Simulation summary

SnAg2SbSe4 (R-3m, rhombohedral) was studied in r2SCAN, where its bulk modulus K equals 65 GPa.
As measured, MgTa2O6 (P42/mnm) has a bulk modulus of 205.8 GPa (powder, high-pressure synchrotron X-ray diffraction). Within r2SCAN, MgTa2O6 (P42/mnm) is found to have a bulk modulus K of 194 GPa.
Mn3Ni6Se4S4 (R3m, rhombohedral) (no spin) was studied in PBE, where its bulk modulus K equals 114 GPa.
MoRe3Co2P3 (Amm2) (no spin) was studied in r2SCAN, where its bulk modulus K equals 292 GPa.
CuOs2NbTi4 (P4/mmm, tetragonal) was studied in r2SCAN, where its bulk modulus K equals 195 GPa.
Within r2SCAN, In3Ni2 (P-3m1, trigonal) is found to have a bulk modulus K of 110 GPa.
HgZrS2 (P63/mmc) (no spin) was studied in r2SCAN, where its bulk modulus K equals 22 GPa.
Ni4CaP3 (P4/mmm, tetragonal) was studied in r2SCAN, where its bulk modulus K equals 146 GPa.
antiperovskite CdNi3N was studied in r2SCAN, where its bulk modulus K equals 203 GPa.
Within PBE, Ni6Si2As (P-62m, hexagonal) is found to have a bulk modulus K of 182 GPa.
Experiment gives CrB4 (Pnnm) a bulk modulus of 232 GPa. Within PBE, CrB4 (Pnnm) is found to have a bulk modulus K of 270 GPa.
Within r2SCAN, Ni2GdLa (Amm2, orthorhombic) is found to have a bulk modulus K of 65 GPa.
TiMoReB6 (R3m) (no spin) was studied in r2SCAN, where its bulk modulus K equals 305 GPa.
Within r2SCAN, SnTi3B4 (P-6m2, hexagonal) is found to have a bulk modulus K of 192 GPa.
Within r2SCAN+U, U5O13 (Pbam, orthorhombic) is found to have a bulk modulus K of 177 GPa.
Within PBE, Er2Yb2Mg3 (I4/mmm) is found to have a bulk modulus K of 31 GPa.
Within r2SCAN, Pt2MnCr (P4/mmm, tetragonal) is found to have a bulk modulus K of 189 GPa.
Rh6NaSi4 (P-6m2, hexagonal) was studied in r2SCAN, where its bulk modulus K equals 200 GPa.
NaTe (P42/mnm, tetragonal) was studied in r2SCAN+rVV10, where its bulk modulus K equals 16 GPa.
Within r2SCAN+rVV10, CdAs (P42/mnm, tetragonal) is found to have a bulk modulus K of 56 GPa.
Hf3GdH8 (Pm-3m, cubic) was studied in r2SCAN, where its bulk modulus K equals 133 GPa.
Os2WU2 (Cmcm, orthorhombic) was studied in r2SCAN, where its bulk modulus K equals 187 GPa.
ZrMgGe (P4/nmm, tetragonal) was studied in r2SCAN, where its bulk modulus K equals 95 GPa.
Within r2SCAN, Au3Ag (Pmmn, orthorhombic) is found to have a bulk modulus K of 138 GPa.